| Compound | Space group | System | lab value | Theory | Result |
|---|---|---|---|---|---|
| α-strontium aluminate | - | - | band gap 6.5 eV | hybrid DFT (HSE06) | calculated band gap 6.0 eV |
| monoclinic IrMnBr6 | C2/m | (110) facet | - | DFT (r2SCAN) | surface energy 0.0 J/m2 |
| orthorhombic SrAl$_2$Se$_4$ | Cccm, no. 66 | - | - | hybrid DFT (HSE06) | calculated band gap 4.1 eV |
| rhombohedral Ca$_3$MgTe$_4$ | R-3m, no. 166 | - | - | DFT (r2SCAN) | electronic permittivity by r2SCAN 6.24 |